Calculated properties

Calculations on stannite Cu2ZnSnS4 (ε_[001] = +1.6%, uniaxial) with GGA-PBEsol yield an atomic volume of 19.6 Å³ per atom. Experimentally, unstrained Cu2ZnSnS4 (I-4) has a volume of 20.02 Å³/atom (293 K, diffraction).
With PBE+D4, we obtain for Ga7 P4 Sb3 [Cm, monoclinic] (ordered Cm structure with 52% unlike-atom pairs) (remark: doubtful: it includes the strain energy of another functional's geometry) a formation energy of -0.20 eV/atom.
With GGA-PBE, we obtain for B2 Co5 Ni5 [F-43m, cubic] a formation energy of -0.05 eV/atom.
Calculations on Hf1 Nb3 [P2/m, monoclinic] with GGA-PBE yield an atomic volume of 19.1 Å³ per atom.